Simulation summary

Calculations on vanadium replacing Si in stishovite (silica) (on 1 of 16 sublattice sites) with HSE06 yield a computed largest eigenvalue gap in the neighborhood of the Fermi level of 3.291 eV, a computed highest occupied to lowest unoccupied eigenvalue gap of 3.291 eV, a total spin moment ms of the cell of 1 μB and a maximum site-projected spin moment of 0.856 μB. As measured, undoped SiO2 (P42/mnm) has an optical gap of 8.75 eV (single crystal, 290 K, optical absorption threshold). With HSE06, we obtain for AgP₃O₈ (110) (C2/m) (8.2 Å slab) a computed Eg^dir of 5.158 eV.